crystal, space group, system, theory, remark, result, experiment
trigonal Hf3NbS8, #164, -, r2SCAN+rVV10, -, min. optical phonon freq. at Γ (imag. as negative) 66.54 cm⁻¹, -
trigonal TiAs2O6F2, #164, -, HSE06+D3, -, V/N 14 Å3/atom, -
orthorhombic TaWMo2P4, #25, -, PET-MAD-S 1.6 (machine-learned potential), -, min. optical phonon freq. at Γ (imag. as negative) 113.8 cm⁻¹, -
cubic MgLaYAl, #216, -, PBEsol, -, c44 52.53 GPa; unscreened plasma energy averaged over polarisation directions 2.353 eV; direction-averaged ρλ 26.05 10⁻¹⁶ Ω m²; Poisson's ratio from the Hill-averaged bulk and shear moduli 0.236; polycrystalline longitudinal elastic wave velocity v_l 4.596 km s⁻¹; transverse sound velocity v_t of the polycrystalline aggregate 2.701 km s⁻¹, -
Ga5N2As2Sb, R3m, +2% biaxial strain in the (0001) plane, LDA, -, theoretical VBM–CBM gap 0.0 eV, -
tetragonal LaAg4Zn2, #139, -, PET-OMat-S (machine-learned potential), -, compression modulus 79 GPa, -
NbAl, Cmmm, -, PBEsol, -, electron-phonon resistivity at 300 K 10 micro-ohm cm, -
orthorhombic Bi2GeO5, #36, "(100) biaxial strain, ε_∥ = +1.5%, ε_⊥ = 0", PBEsol, without LO-TO splitting, highest optical phonon frequency at Γ 800 cm⁻¹, -
trigonal PbRuTeO6, #149, P = 2.5 GPa, vdW-DF2, -, highest spin magnetic moment among all atomic sites 1.426 Bohr magnetons, -
cubic Mg6SnO8, #225, -, PBEsol, -, electron effective mass 0.34 m_e, -
CsGeO6I, P312, -, WC, -, V/N 17 Å3/atom, -
tetragonal AgCd2GaSe4, #82, -, DD-r2SCANH, -, theoretical smallest direct gap 1.511 eV, "AgCd2GaSe4 (Pmn21): band gap 1.7 eV (293 K, optical absorption edge)"
orthorhombic Y2ScAlN4, #47, -, PBEsol, -, transverse sound velocity v_t of the polycrystalline aggregate 5.010 km s⁻¹; Debye temperature from elastic wave velocities 713.8 K, -
tetragonal AlB4N5, #119, -, r2SCAN, -, hole effective mass (harmonic mean over directions) 0.935 m_e, -
monoclinic Rb2InLuS4, #10, -, SCAN, -, hole effective mass (harmonic mean over directions) 0.609 m_e, -
rhombohedral PbMgSeTe, #160, -, PET-MAD-S 1.6 (machine-learned potential), -, E_f -0.9 eV per atom, -
orthorhombic RbMgAuS2, #67, -, PBEsol, -, min. optical phonon freq. at Γ (imag. as negative) 16.56 cm⁻¹, -
rhombohedral NaSnP, #160, -, HSE06, -, theoretical VBM–CBM gap 1.0 eV, "NaSnP (P63mc): band gap 0.95 eV (powder, diffuse reflectance)"
c-BAs, -, P = 3 GPa, AM05, -, V/N 13 Å3/atom, BAs (F-43m) at ambient pressure: volume 13.63 Å³/atom (diffraction)
orthorhombic AuPdSn, #31, in the AuInSn lattice, vdW-DF3-opt2, -, density of electronic states g(E) within roughly 0.4 eV on either side of the Fermi level 0.518 states/eV per atom, -
body-centered cubic Mo, -, [001] axis strained uniaxially by -1.5%, HSE12s, -, theoretical VBM–CBM gap 0.0 eV, "unstrained Mo (Im-3m): band gap 0 eV (a metal, no gap)"
La3Au3BiSbPH3, R3, -, HSE06, -, theoretical VBM–CBM gap 0.6 eV, -
rhombohedral Y2In2GaN5, #166, (10-10) plane strained biaxially by -2.25%, CHGNet 0.3.0 (machine-learned potential), without LO-TO splitting, highest optical phonon frequency at Γ 523 cm⁻¹, -
orthorhombic PdCu5, #65, -, PBEsol, -, min. optical phonon freq. at Γ (imag. as negative) 136.2 cm⁻¹, -